Calculated properties

Q: What does DFT (LDA) give for Hf2ZrTiN4Br4 [Fmm2] (remark: doubtful)?
A: The direction-averaged hole mass mh (harmonic mean) is 0.506 mₑ.

Task: estimate the DFT-PBE result for the (100) facet of yttrium tantalate (YTaO4) [P2_1, #4] (10.2 Å film).
Answer: electron affinity 3.8 eV

Q: What does DFT-PBEsol give for N replacing O (N_O) in rutile tin dioxide [P4_2/mnm, #136] (under +3% of biaxial strain in the (001) plane, 6.25% N)?
A: The net μ_spin per cell is 1 μ_B and the largest atomic spin magnetic moment is 0.763 μ_B.

Q: What does DFT-r2SCAN give for a (11-20)-oriented ordered Sn0.2Ge0.8Se0.2Te0.8 surface [R3m, #160] (4.2 Å film)?
A: The specific surface energy is 0.2 J m⁻².

Task: estimate the DFT-PBEsol result for ordered GeS0.5Se0.25Te0.25 [Cm, #8].
Answer: a 13.41 angstrom, length of lattice vector b 3.911 angstrom, cell parameter along the c axis 6.708 angstrom, mass per unit volume 5.358 g/cm^3, mean NN distance 2.577 angstrom and interaxial angle β in the conventional cell 98.56 degrees

Q: What does DFT-PBE give for LaB5C [P4mm]?
A: The total DOS at the Fermi energy is 0.208 states/eV per atom, the shear modulus (VRH average) is 131.5 GPa, the Young's modulus (Voigt–Reuss–Hill average) is 320.3 GPa, the elastic stiffness coefficient c11 is 455.1 GPa, the elastic stiffness coefficient c12 is 44.26 GPa and the elastic stiffness coefficient c13 is 44.02 GPa.

Q: What does HSE06@PBE give for a neutral vacant Te site (Va_Te) (next to 1 Bi and 2 Sb) in a sheet of BiSbTe3 (20-atom cell)?
A: The computed largest energy gap near the Fermi level is 0.577 eV and the computed gap between the highest occupied and lowest unoccupied levels is 0.411 eV.

Task: estimate the revPBE result for PdPBr [P212121].
Answer: computed lowest direct band-gap energy E_dir 0.323 eV

Task: estimate the DFT-r2SCAN result for neutral interstitial Ga (Ga_i) in Ga2AlSb3 [P3m1, #156] (24-atom cell).
Answer: computed largest energy gap near the Fermi level 0.535 eV and computed gap between the highest occupied and lowest unoccupied levels 0.000 eV

Q: What does DFT-r2SCAN give for a (001)-oriented bcc iron surface (9.9 Å film)?
A: The magnetic moment per atom is 2.8 μ_B/atom.

Task: estimate the vdW-DF result for Ti substituting for La in Ba2LaNbO6 [C2/m] (1 in 4).
Answer: net μ_spin per cell 0.971 μ_B and largest atomic spin magnetic moment 0.602 μ_B

Task: estimate the DFT-PBEsol result for a (110)-oriented YSc4N5 surface [I4/mmm, #139] (6.9 Å film).
Answer: mean NN distance 2.192 angstrom, distance between the top and bottom atomic planes of the slab 4.828 angstrom and minimum atomic pair distance r_min 2.152 angstrom

Task: estimate the DFT-PBE result for Mg2Li3NiIn2 [P-4m2].
Answer: electronic density of states near the Fermi level (within about 0.4 eV) 0.347 states/eV per atom and ΔH_mix relative to MgNi2In (Fm-3m) and MgLi2In (Fm-3m) -11.90 meV atom⁻¹

Task: estimate the DFT-PBE result for a (110)-oriented PbSnTe2 surface [P4/mmm, #123] (9.7 Å film).
Answer: electron affinity 3.8 eV

Task: estimate the DFT-HSE06 result for α-gallium germanium telluride.
Answer: computed lowest direct band-gap energy E_dir 0.694 eV

Task: estimate the DFT-PBE result for As replacing Ge (As_Ge) (site 3 of 3) in SnSi5C3Ge3 [P3m1, #156] (1 in 9).
Answer: a 3.598 angstrom, cell parameter along the c axis 17.98 angstrom, mean dopant–neighbour distance over the 4 closest atoms 2.369 angstrom and per-atom volume change ΔV/V0 -0.405 %

Task: estimate the PBE+D3(BJ) result for InGaSe2 [P63mc].
Answer: a 3.892 angstrom, cell parameter along the c axis 16.41 angstrom, mass per unit volume 5.282 g/cm^3, mean NN distance 2.571 angstrom and average interlayer spacing 8.206 angstrom

Task: estimate the PBEsol+D3 result for a (10-10)-oriented B4 zinc oxide surface (8.5 Å film).
Answer: computed lowest direct band-gap energy E_dir 1.226 eV
As measured, bulk ZnO (P63mc) has a band gap of 3.37 eV (powder, 10 K, photoluminescence).

Q: What does DFT-PBE give for NaLiTa2O6 [R3]?
A: The average electron effective mass is 0.82 mₑ.

Q: What does DFT-PBEsol give for a (010)-oriented monoclinic sodium hydroxide surface (15.2 Å film)?
A: The electron affinity is 1.4 eV.

Task: estimate the DFT-PBE result for Pt replacing Rh (Pt_Rh) in C15 CaRh2 (1 in 16).
Answer: ΔE_sub -1.0 eV

Q: What does SevenNet-l3i5 (machine-learned potential) give for Mg3ZnSe3S [P4/mmm] (remark: doubtful: the cell and its end members may not have kept one structure)?
A: The ΔH_mix relative to Mg3ZnS4 (Pm-3m) and Mg3ZnSe4 (Pm-3m) is 18.06 meV atom⁻¹.

Task: estimate the PBE0@PBE result for germanium nitride (Ge3N4) [I-43d, #220].
Answer: computed largest energy gap near the Fermi level 4.091 eV and computed gap between the highest occupied and lowest unoccupied levels 4.091 eV

Q: What does DFT-PBEsol give for the (11-20) surface of Sn2GeSTe2 [P3m1] (6.3 Å film)?
A: The mean NN distance is 2.663 angstrom, the distance between the top and bottom atomic planes of the slab is 4.311 angstrom and the minimum atomic pair distance r_min is 2.447 angstrom.

Q: What does HSE06@PBE give for a nanosheet of ordered GeS0.5Se0.5 [P2_1/m, #11] (2 layers)?
A: The computed energy gap is 2.0 eV.
Experimentally, bulk GeS0.5Se0.5 (alloy, Pnma) has a band gap of 1.38 eV (polarised absorption and photoreflectance).

Task: estimate the DFT-PBEsol result for a (11-20)-oriented Sn2GeSeTe2 surface [P3m1, #156] (8.5 Å film).
Answer: computed lowest direct band-gap energy E_dir 0.650 eV

Task: estimate the PET-OMat-S (machine-learned potential) result for a (11-20)-oriented SrGeMoO6 surface [P312, #149] (7.7 Å film).
Answer: specific surface energy 0.7 J m⁻²

Task: estimate the DFT-PBEsol result for the (100) surface of NiZnGa4 [C2/m] (13.3 Å film) (remark: doubtful: the k-mesh, or the interpolation on it, may be too coarse).
Answer: electronic density of states near the Fermi level (within about 0.2 eV) 0.368 states/eV per atom

Task: estimate the rVV10 result for a nanosheet of tetradymite-type Sb2SeTe2 [R-3m, #166] (2 layers).
Answer: cleaving energy 0.4 J m⁻²

Q: What does DFT-PBE give for neutral Te on the Sb site (Te_Sb) (next to 4 Se and 2 Te) in ordered Sb2Se1.5Te1.5 [P-1, #2] (30-atom cell, from the pure elements) (remark: doubtful: it includes the strain energy of another functional's geometry)?
A: The ΔEf is 1.0 eV.

Task: estimate the DFT-PBEsol result for Sb replacing Sn (Sb_Sn) in ordered Si0.5Ge0.25Sn0.25 [P3m1, #156] (1 in 9).
Answer: ΔE_sub 0.4 eV

Task: estimate the HSE06@PBE result for Sb2Y3Al3N8 [Pm, #6].
Answer: computed energy gap 0.9 eV